DFT results

mBEEF predicts that L12 TiPd3 (+1.2% (111) biaxial strain) has an average volume per atom of 14.8 Å^3/atom. In the lab, unstrained TiPd3 (Pm-3m) shows a volume of 13.94 Å³/atom (diffraction).

PBEsol predicts that rock-salt HgS in Fm-3m (remark: doubtful) has a formation enthalpy of -0.08 eV/atom. In experiments on HgS (red, P3121), the formation enthalpy is -13.9 kcal/mol (298 K).

r²SCAN gives SrPbZn2Cl8 in I-4 (with the lattice vectors of SrCaZn2Cl8) an energy at which optical absorption first reaches 10 per micrometre of 5.032 eV, a 589 nm reflectivity of 10.78 %, a real part of the complex refractive index at 589 nm of 1.978, a 589 nm extinction coefficient of 0.000, a real part of the complex refractive index at 193 nm of 1.996 and a 193 nm extinction coefficient of 1.100.

HSE06 gives Hf3GaN2 in Immm a density of states within about 0.2 eV of the Fermi energy of 0.203 states/eV per atom.

PET-OMat-S (machine-learned potential) predicts that CdHgZn2S4 in C2 has an average volume per atom of 23.1 Å^3/atom.

r2SCAN+SOC gives Mg3Cu4In in I4/mmm an average volume per atom of 15.4 Å^3/atom.

rVV10 gives C10H4Br2N4S4 in P21/c (at 2 GPa) a wavenumber of the lowest-lying optical phonon at the Brillouin zone centre (negative if imaginary) of 37.18 cm^-1.

DD-RSH-CAM gives CaTiGe2O7 in C2 a calculated Eg^dir of 6.827 eV.